monoclinic ZnAs2: theory against experiment

### Band gap
| source | value | notes |
|---|---|---|
| G0W0@r2SCAN, on the r2SCAN structure | 1.00 eV | calculated |
| LAK, on the r2SCAN structure | 0.76 eV | calculated |
| HSE06, with r2SCAN's spin-orbit correction | 0.92 eV | calculated |
| GW (G0W0@r2SCAN) | 1.00 eV | calculated |
| CAM-B3LYP, on the r2SCAN structure | 3.29 eV | calculated |
| DFT-HSE06 | 0.92 eV | calculated |
| DFT-PBEsol | 0.24 eV | calculated |
| PBE0 | 1.52 eV | calculated |
| mTASK, on the r2SCAN structure | 1.03 eV | calculated |
| DD-RSH-CAM with spin-orbit coupling, on the r2SCAN structure | 0.91 eV | calculated |
| DFT (LDA) | 0.21 eV | calculated |
| PBE0, on the r2SCAN structure | 1.52 eV | calculated |
| revPBE+D3 | 0.38 eV | calculated |
| DFT-PBE | 0.23 eV | calculated |
| experiment | 0.9 eV | 298 K |
| experiment | 0.92 eV | - |
| experiment | 0.98 eV | 300 K, exciton line in transmission plus binding energy |
| experiment | 1.05 eV | monoclinic, exciton optical spectroscopy |

### Debye temperature
| source | value | notes |
|---|---|---|
| DFT-r2SCAN | 302 K | calculated |
| experiment | 234 K | monoclinic |

### Bulk modulus
| source | value | notes |
|---|---|---|
| r2SCAN+rVV10 | 63 GPa | calculated |
| DFT-r2SCAN | 60 GPa | calculated |
| experiment | 56 GPa | - |

### Volume
| source | value | notes |
|---|---|---|
| MS2 | 22.82 Å³/atom | calculated |
| DFT-r2SCAN | 23.25 Å³/atom | calculated |
| vdW-DF-cx | 23.12 Å³/atom | calculated |
| r2SCANh | 23.2 Å³/atom | calculated |
| DFT-PBEsol | 22.95 Å³/atom | calculated |
| revPBE | 24.82 Å³/atom | calculated |
| PBE0 | 23.58 Å³/atom | calculated |
| AM05 | 23.12 Å³/atom | calculated |
| DFT-PBE | 24.17 Å³/atom | calculated |
| r2SCAN-L | 23.77 Å³/atom | calculated |
| optB88-vdW | 24.01 Å³/atom | calculated |
| PBE+D3 | 23.11 Å³/atom | calculated |
| DFT (LDA) | 22.2 Å³/atom | calculated |
| DFT-HSE06 | 23.65 Å³/atom | calculated |
| experiment | 23.29 Å³/atom | diffraction |

### Static dielectric constant
| source | value | notes |
|---|---|---|
| DFT-r2SCAN | 12.8 | calculated |
| experiment | 15 | - |

### Density
| source | value | notes |
|---|---|---|
| DFT-r2SCAN | 5.12 g/cm³ | calculated |
| DFT-HSE06 | 5.04 g/cm³ | calculated |
| r2SCAN+rVV10 | 5.19 g/cm³ | calculated |
| experiment | 5.08 g/cm³ | - |
| experiment | 4.94 g/cm³ | monoclinic |